GW (G0W0 from HSE06) gives rock-salt yttrium nitride (-3% uniaxial strain along [001]) a theoretical minimum direct band gap of 1.476 eV. Measurements on unstrained YN (Fm-3m) find a smallest direct gap of 1.45 eV (powder, optical absorption edge).

PET-MAD-S 1.6 (machine-learned potential) gives spinel zinc gallate (at 3 GPa) a Tr(κL)/3 at 300 K of 23.69 W/(m K) and an average lattice thermal conductivity of the isotopically pure crystal at 300 K of 24.15 W/(m K). When ZnGa2O4 (Fd-3m) at ambient pressure is measured, the thermal conductivity is 22.9 W/(m K) (single crystal, 295 K, 2-omega method).

DFT-r2SCAN gives GaN3Sc2 (P-3m1) (-0.5% biaxial strain in the (0001) plane) an atomic volume of 11 A^3/atom.

SevenNet-l3i5 (machine-learned potential) predicts that Hf3Nb5Ru4 (I4/mmm) (+2% uniaxial strain along [001]) (remark: without LO-TO splitting) has a highest phonon wavenumber at q = 0 (without LO–TO splitting) of 166 cm^-1.

PET-MAD-S 1.6 (machine-learned potential) predicts that Cd2PbS2Se (Cmc2_1) has a frequency of the lowest Γ-point optical mode (negative values denote imaginary frequencies) of 36.28 cm^-1.

DFT (LDA) gives Ti2NiAl3 (P3m1) a density of electronic states g(E) within roughly 0.2 eV on either side of the Fermi level of 0.776 states/eV per atom.

DFT-r2SCAN gives ORb6Te2 (P-3m1) a volumetric mass density of 3.873 g/cm³, a mean distance to the closest neighbouring atom of 2.957 angstrom, a unit cell dimension a of 7.880 angstrom, a lattice constant c of 6.251 angstrom and a mean nearest-neighbour (NN) separation for rubidium of 2.728 angstrom.

SCAN gives InIrRhTi (I-4m2) (remark: doubtful: it includes the strain energy of another functional's geometry) a formation enthalpy of -0.7 eV per atom.

DFT-PBEsol gives fluorite-type Al2Cu a compression modulus of 102 GPa. Experimentally, Al2Cu (I4/mcm) has a bulk modulus of 117 GPa (powder, equation of state fit).

HSE06+D3(BJ) gives TaNb2S6H3 (Cm) a theoretical minimum direct band gap of 2.498 eV, a harmonic mean of the directional hole effective masses of 1.008 m₀, a Voigt–Reuss–Hill shear modulus of 51.01 GPa, a polycrystalline Young's modulus (Hill) of 124.5 GPa and a ν (Hill average) of 0.220.

r²SCAN+rVV10 predicts that germanium selenide (GeSe) (R-3m) has a frequency of the lowest Γ-point optical mode (negative values denote imaginary frequencies) of 69.24 cm^-1.

DFT-r2SCAN predicts that As6BGaIn4 (C222) has a frequency of the lowest Γ-point optical mode (negative values denote imaginary frequencies) of 51.11 cm^-1, a Tr(κL)/3 at 300 K of 10.09 W/(m K) and an average lattice thermal conductivity of the isotopically pure crystal at 300 K of 10.14 W/(m K).

DFT-r2SCAN predicts that CaO6P2Pd (R3) has an εs of 6.

PET-MAD-S 1.6 (machine-learned potential) gives Ge3SnTe4 (R3m) a Γ-point frequency of the computational cell's topmost phonon branch of 143.0 cm^-1 and a ΔE_mix vs. R3m GeTe and R3m SnTe of 16.75 meV atom⁻¹.

DFT-PBEsol gives Ba2O6PtTi (Fm-3m) a ν (Hill average) of 0.274, a longitudinal wave speed cL in a polycrystal of 6.200 km/s, a polycrystalline transverse sound velocity of 3.457 km/s and a θD from elastic constants of 492.1 K.

PBE0 gives Ag2NiO4Pd (P2/m) (+2% biaxial strain in the (001) plane) an atomic volume of 13 A^3/atom.

DFT-r2SCAN predicts that Ge2HfO8Ti (I-4) (at 4 GPa) has a unit cell dimension a of 4.756 angstrom, a lattice constant c of 10.32 angstrom, a volumetric mass density of 7.108 g/cm³, a mean distance to the closest neighbouring atom of 1.814 angstrom, a smallest first-neighbour distance of hafnium of 2.087 angstrom and a maximum first-shell Hf–neighbour separation r_max of 2.247 angstrom.

DFT-PBEsol predicts that IrNb (P2/m) has an atomic volume of 16 A^3/atom. As measured, IrNb (P4/mmm) has a volume of 15.66 Å³/atom (diffraction).

PET-OMat-S (machine-learned potential) gives AsPdSc (F-43m) an atomic volume of 19 A^3/atom.

HSEsol predicts that Co4CuNi4Ru (P2/m) has a magnetic moment of 1.2 μB/atom.

DFT-r2SCAN gives PdRuSi2 (Pmc2_1) a density of electronic states g(E) within roughly 0.2 eV on either side of the Fermi level of 0.138 states/eV per atom.

DFT-HSE06 predicts that TaV2W2Mo (Amm2) (on the lattice of TaNb2W2Mo) has a theoretical band gap of 0.0 eV.

TPSSh predicts that MgO2Zn (P6_3mc) (at 1.5 GPa) has a theoretical band gap of 2.7 eV. Measurements on MgO2Zn (alloy, P63mc) find a band gap of 4.5 eV (film).

vdW-DF2 gives AgCuCdGeSe4 (I-4) an atomic volume of 29 A^3/atom.

DFT-PBEsol gives AgZn5 (P4/mmm) (remark: without LO-TO splitting) a highest phonon wavenumber at q = 0 (without LO–TO splitting) of 183 cm^-1.

MEAM (force field) gives CoMn (Pmma) (at 2 GPa) (remark: without LO-TO splitting) a highest phonon wavenumber at q = 0 (without LO–TO splitting) of 260 cm^-1.

DFT-HSE06 predicts that CuOSc3 (Pm-3m) has an atomic volume of 16 A^3/atom.

DFT-r2SCAN predicts that CrAgTe4 (P2/m) (remark: not the ground state) has a formation enthalpy of -0.2 eV per atom.

PET-OMAD-S (machine-learned potential) predicts that Ga2N5Sc2Y (R-3m) (remark: without LO-TO splitting) has a highest phonon wavenumber at q = 0 (without LO–TO splitting) of 657 cm^-1.

DFT-r2SCAN predicts that CuGaPt2 (P4/mmm) (on the lattice of Pt2CuAl) has a density of electronic states g(E) within roughly 0.2 eV on either side of the Fermi level of 0.187 states/eV per atom, a Fermi velocity averaged over the Fermi surface of 6.373 10⁵ m/s, a directionally averaged bare plasma frequency of 4.307 eV, an ab-plane unscreened plasma frequency of 3.794 eV, a bare c-axis plasma frequency ωp,c of 5.183 eV and a product of resistivity and electron mean free path, averaged over directions of 20.35 10⁻¹⁶ Ω m².

DFT-PBEsol gives GeSc2 (P6_3/mmc) a second-order elastic constant C33 of 155.8 GPa, a second-order elastic constant C44 of 55.59 GPa, a ν (Hill average) of 0.301, a longitudinal wave speed cL in a polycrystal of 5.435 km/s, a polycrystalline transverse sound velocity of 2.900 km/s and a θD from elastic constants of 361.6 K.

MACE-MPA-0 (machine-learned potential) gives Cu2Mg3Se5 (R-3m) a formation enthalpy of -0.7 eV per atom.